Computed values

Q: What does r²SCAN give for ErCd (space group Pm-3m)?
A: The highest mode slope is 3.3 cm-1/GPa, the highest mode Gruneisen parameter is 1.90, the least Gruneisen parameter of modes from 50 cm-1 is 1.9 and the bulk modulus is 66 GPa.

Q: What does r²SCAN give for intermetallic Sc$_3$PdAu$_2$In$_3$ (space group P$\bar{6}$2m, #189)?
A: The highest mode slope is 4.9 cm-1/GPa, the highest mode Gruneisen parameter is 2.36, the least Gruneisen parameter of modes from 50 cm-1 is 1.4 and the bulk modulus is 100 GPa.

Task: estimate the r²SCAN result for ZnGa$_2$GeN$_4$ (space group I$\bar{4}$2m, #121).
Answer: highest mode slope 4.8 cm-1/GPa, highest mode Gruneisen parameter 1.27, least Gruneisen parameter of modes from 50 cm-1 0.37 and bulk modulus 193 GPa

Q: What does r²SCAN give for MnRhAs (manganese rhodium arsenide) (space group P$\bar{6}$2m, #189)?
A: The highest mode slope is 4.1 cm-1/GPa, the highest mode Gruneisen parameter is 2.31, the least Gruneisen parameter of modes from 50 cm-1 is 1.5 and the bulk modulus is 146 GPa.
In experiments on it, the bulk modulus is 117.2 GPa (high-pressure X-ray diffraction).

Q: What does r²SCAN give for BaGe$_3$ (barium germanide) (space group P6$_3$/mmc, #194) (remark: In frozen waves, with the same functional and other k-points, the mode nearest to the one at 124 cm⁻¹ lies at 114, so that frequency is doubtful; In frozen waves, with the same functional and other k-points, the mode nearest to the one at 168 cm⁻¹ lies at 180, so that frequency is doubtful)?
A: The highest mode slope is 0.6 cm-1/GPa, the highest mode Gruneisen parameter is 0.11, the least Gruneisen parameter of modes from 50 cm-1 is -0.5 and the bulk modulus is 41 GPa.

Q: What does r²SCAN give for TmH$_2$ (thulium dihydride) (space group Fm$\bar{3}$m, #225)?
A: The highest mode slope is 12.6 cm-1/GPa, the highest mode Gruneisen parameter is 1.00, the least Gruneisen parameter of modes from 50 cm-1 is 1.0 and the bulk modulus is 95 GPa.

Q: What does r²SCAN give for SrRu$_2$P$_2$ (strontium ruthenium phosphide) (space group I4/mmm, #139)?
A: The highest mode slope is 3.0 cm-1/GPa, the highest mode Gruneisen parameter is 0.64, the least Gruneisen parameter of modes from 50 cm-1 is 0.42 and the bulk modulus is 83 GPa.

Task: estimate the r²SCAN result for CaGa$_2$As$_2$ (calcium gallium arsenide) (space group R$\bar{3}$m, #166).
Answer: highest mode slope 5.0 cm-1/GPa, highest mode Gruneisen parameter 1.10, least Gruneisen parameter of modes from 50 cm-1 0.6 and bulk modulus 62 GPa

Task: estimate the r²SCAN result for B2 ScMg (space group Pm-3m).
Answer: highest mode slope 6.7 cm-1/GPa, highest mode Gruneisen parameter 1.29, least Gruneisen parameter of modes from 50 cm-1 1.29 and bulk modulus 52 GPa

Q: What does r²SCAN give for intermetallic Zr$_3$Fe (space group C2/m, #12)?
A: The highest mode slope is 2.7 cm-1/GPa, the highest mode Gruneisen parameter is 1.30, the least Gruneisen parameter of modes from 50 cm-1 is -0.7 and the bulk modulus is 99 GPa.

Task: estimate the r²SCAN result for A-site-ordered perovskite calcium copper titanate.
Answer: highest mode slope 4.7 cm-1/GPa, highest mode Gruneisen parameter 1.45, least Gruneisen parameter of modes from 50 cm-1 0.31 and bulk modulus 228 GPa
Measurements on it find a bulk modulus of 212 GPa (powder, energy-dispersive X-ray diffraction to 46 GPa at room temperature).

Q: What does r²SCAN give for SrAl$_2$Si$_2$ (strontium aluminum silicide) (space group P$\bar{3}$m1, #164)?
A: The highest mode slope is 6.9 cm-1/GPa, the highest mode Gruneisen parameter is 1.17, the least Gruneisen parameter of modes from 50 cm-1 is 0.95 and the bulk modulus is 63 GPa.
Experimentally, SrAl2Si2 (P-3m1) has a bulk modulus of 64 GPa (alpha, trigonal CaAl2Si2-type, powder, 300 K, high-pressure synchrotron XRPD).

Q: What does r2SCAN+rVV10 give for Rb$_3$As (rubidium arsenide) (space group P6$_3$/mmc, #194)?
A: The highest mode slope is 13.9 cm-1/GPa, the highest mode Gruneisen parameter is 1.70, the least Gruneisen parameter of modes from 50 cm-1 is 0.9 and the bulk modulus is 13 GPa.

Q: What does r²SCAN give for ZnMnSe$_2$ (zinc manganese selenide) (space group P3m1, #156)?
A: The highest mode slope is 5.7 cm-1/GPa, the highest mode Gruneisen parameter is 1.47, the least Gruneisen parameter of modes from 50 cm-1 is -1.9 and the bulk modulus is 57 GPa.
In the lab, Zn0.5Mn0.5Se (alloy) shows a bulk modulus of 55 GPa (ultrasonic).

Task: estimate the r²SCAN result for AgCd$_2$GaS$_4$ (silver cadmium gallium sulfide) (space group I$\bar{4}$2m, #121).
Answer: highest mode slope 8.0 cm-1/GPa, highest mode Gruneisen parameter 1.51, least Gruneisen parameter of modes from 50 cm-1 -0.5 and bulk modulus 64 GPa

Task: estimate the r2SCAN+U result for Mn2(PO4)F (space group C2/c).
Answer: highest mode slope 6.2 cm-1/GPa, highest mode Gruneisen parameter 0.61, least Gruneisen parameter of modes from 50 cm-1 -1.8 and bulk modulus 111 GPa

Q: What does r²SCAN give for YRu$_2$P$_2$ (yttrium ruthenium phosphide) (space group I4/mmm, #139)?
A: The highest mode slope is 6.2 cm-1/GPa, the highest mode Gruneisen parameter is 2.48, the least Gruneisen parameter of modes from 50 cm-1 is 1.0 and the bulk modulus is 166 GPa.

Q: What does r²SCAN give for Ba$_3$MgTa$_2$O$_9$ (barium magnesium tantalate) (space group P$\bar{3}$m1, #164)?
A: The highest mode slope is 6.3 cm-1/GPa, the highest mode Gruneisen parameter is 1.14, the least Gruneisen parameter of modes from 50 cm-1 is 0.45 and the bulk modulus is 146 GPa.

Task: estimate the r²SCAN result for SrAg$_2$Si$_2$ (strontium silver silicide) (space group I4/mmm, #139).
Answer: highest mode slope 9.0 cm-1/GPa, highest mode Gruneisen parameter 1.69, least Gruneisen parameter of modes from 50 cm-1 1.48 and bulk modulus 77 GPa

Q: What does r²SCAN give for Ba$_3$Al$_2$Si$_2$ (barium aluminum silicide) (space group Immm, #71)?
A: The highest mode slope is 9.3 cm-1/GPa, the highest mode Gruneisen parameter is 0.94, the least Gruneisen parameter of modes from 50 cm-1 is 0.3 and the bulk modulus is 37 GPa.

Task: estimate the r²SCAN result for intermetallic BaAu (space group Pnma, #62).
Answer: highest mode slope 4.7 cm-1/GPa, highest mode Gruneisen parameter 1.60, least Gruneisen parameter of modes from 50 cm-1 1.0 and bulk modulus 34 GPa

Q: What does r²SCAN give for BaGe (space group Cmcm)?
A: The highest mode slope is 10.1 cm-1/GPa, the highest mode Gruneisen parameter is 1.72, the least Gruneisen parameter of modes from 50 cm-1 is 0.6 and the bulk modulus is 32 GPa.

Task: estimate the r2SCAN+rVV10 result for AgCd2AlTe4 (space group I-42m).
Answer: highest mode slope 8.8 cm-1/GPa, highest mode Gruneisen parameter 1.32, least Gruneisen parameter of modes from 50 cm-1 -0.9 and bulk modulus 46 GPa

Task: estimate the r²SCAN result for Cu$_2$MoO$_5$ (copper molybdenum oxide) (space group C2/m, #12).
Answer: highest mode slope 5.1 cm-1/GPa, highest mode Gruneisen parameter 0.28, least Gruneisen parameter of modes from 50 cm-1 -0.7 and bulk modulus 51 GPa

Task: estimate the r²SCAN result for D03 Fe$_3$Ga.
Answer: highest mode slope 3.0 cm-1/GPa, highest mode Gruneisen parameter 1.60, least Gruneisen parameter of modes from 50 cm-1 1.6 and bulk modulus 154 GPa

Q: What does r²SCAN give for Pt2DyGe2 (space group No. 129) (remark: In frozen waves, with the same functional and other k-points, the mode nearest to the one at 153 cm⁻¹ lies at 163, so that frequency is doubtful)?
A: The highest mode slope is 4.2 cm-1/GPa, the highest mode Gruneisen parameter is 2.34, the least Gruneisen parameter of modes from 50 cm-1 is 1.6 and the bulk modulus is 146 GPa.

Q: What does r²SCAN give for CaAuAs (calcium gold arsenide) (space group P6$_3$/mmc, #194)?
A: The highest mode slope is 5.7 cm-1/GPa, the highest mode Gruneisen parameter is 1.55, the least Gruneisen parameter of modes from 50 cm-1 is 0.8 and the bulk modulus is 62 GPa.

Q: What does r2SCAN+U give for langasite-type Sr$_3$Fe$_3$SbSi$_2$O$_{14}$?
A: The highest mode slope is 4.2 cm-1/GPa, the highest mode Gruneisen parameter is 0.43, the least Gruneisen parameter of modes from 50 cm-1 is -2.9 and the bulk modulus is 101 GPa.

Task: estimate the r²SCAN result for Fe6GeSi (space group P4/mmm).
Answer: highest mode slope 3.9 cm-1/GPa, highest mode Gruneisen parameter 1.68 and bulk modulus 147 GPa

Q: What does r²SCAN give for Sr$_5$CaO$_6$ (strontium calcium oxide) (space group C2/m, #12)?
A: The highest mode slope is 5.2 cm-1/GPa, the highest mode Gruneisen parameter is 1.13, the least Gruneisen parameter of modes from 50 cm-1 is 1.02 and the bulk modulus is 96 GPa.

Q: What does r²SCAN give for NaCl-type manganese mononitride?
A: The highest mode slope is 4.5 cm-1/GPa, the highest mode Gruneisen parameter is 2.10, the least Gruneisen parameter of modes from 50 cm-1 is 2.1 and the bulk modulus is 201 GPa.
In the lab, MnN (I4/mmm) shows a bulk modulus of 173 GPa (powder, X-ray diffraction in a diamond anvil cell).

Task: estimate the r²SCAN result for Ca2Sb2O7 (space group Imma).
Answer: highest mode slope 6.7 cm-1/GPa, highest mode Gruneisen parameter 1.24, least Gruneisen parameter of modes from 50 cm-1 -0.3 and bulk modulus 155 GPa
When it is measured, the bulk modulus is 154.6 GPa (295 K, high-pressure X-ray diffraction to 9.23 GPa).